crystal	symmetry	functional	volume [Å³ per atom]	experiment
ordered Sn0.5Si0.5O2	Cmmm, orthorhombic	DFT (LDA)	9.7	-
Ga5PAs2Sb2	R3m, rhombohedral	DFT-PBEsol	24.4	-
TiVSiGe	Cm, monoclinic	DFT-PBE	14.8	-
shandite Ni3Pb2S2	-	DFT-PBE	18.4	volume 17.51 Å³/atom (diffraction)
Zr2GeSiO8	I-4, tetragonal	DFT-PBE	10.4	-
GaAl2As3	Imm2, orthorhombic	PET-OMat-S+D3(BJ) (machine-learned potential)	22.8	-
TaMo2	Fmmm, orthorhombic	DFT-PBEsol	16.0	-
MnFeGa2F10	C2/m, monoclinic	SevenNet-l3i5 (machine-learned potential)	13.5	-
Mn3VAl2B4	Cm	MACE-MPA-0 (machine-learned potential)	9.3	-
LuAsS4	I4_1/amd, tetragonal	vdW-DF-C09	23.6	-
GeSc2Te2S2	I-4m2, tetragonal	DFT (LDA)	22.9	-
YIn2GaN4	Cm, monoclinic	DFT-PBE	15.5	-